Computed values

GW (G0W0@r2SCAN) predicts that AgCuS (Cmcm) has a theoretical bandgap of 0.88 eV. In experiments on AgCuS (room-temperature orthorhombic (beta), Cmc21), the band gap is 0.9 eV (optical diffuse reflectance).
r²SCAN gives Ca$_{2}$Au$_{2}$Sn$_{3}$ (C2/m, monoclinic) an absolute value of the nuclear quadrupole coupling constant of gold of 26.7 MHz and a highest Au NQR frequency of 15.3 MHz.